First-principles data

formula  space group  case  method  remark  result  measured
otavite (CdCO3)  R-3c  -  PBEsol  -  hole effective mass (harmonic mean over directions) 1.729 m₀  -
rhombohedral Pd2Ni3  R-3m, rhombohedral  -  PBE  -  magnetic moment per atom 0.53 μB per atom  -
TaNbP2  Imm2  Imm2 order with 33% unlike pairs  PET-OMAD-S (machine-learned potential)  -  volume 15.5 A^3/atom  -
orthorhombic ordered W0.5Mo0.5  Imma, orthorhombic  initially C2/m  EAM (force field)  -  total-energy difference E − E_Imma 0.00 meV/atom  -
C15 TaV2  -  ε = +2% along [001], all other strain components zero  MACE-MPA-0 (machine-learned potential)  without LO-TO splitting  highest Γ-point phonon frequency 236 cm-1  -
α-quartz SiO2  P3221  -1% biaxial strain in the (0001) plane  WC  -  volume 12.8 A^3/atom  unstrained SiO2 (P3121): volume 12.58 Å³/atom (diffraction)
BaHgO2  R-3m  +2.4% uniaxial strain along [1-100], other dimensions held  LDA  -  energy difference ΔE with respect to the unstrained lattice 2.834 meV/atom; uniaxial stress σ (positive in tension) 1.734 GPa  -
Sn3Ge2SiN8  Pm  -1.5% uniaxial strain along [100]  PBE  -  electron band mass 0.19 m₀  -